AgBaSeF (Cmme)
functional: r2SCAN meta-GGA
average volume per atom: 23.8 Å³/atom

Au3CsS2 (P-3m1)
functional: r2SCAN+rVV10
average volume per atom: 27.8 Å³/atom
observed: volume 28.11 Å³/atom (diffraction)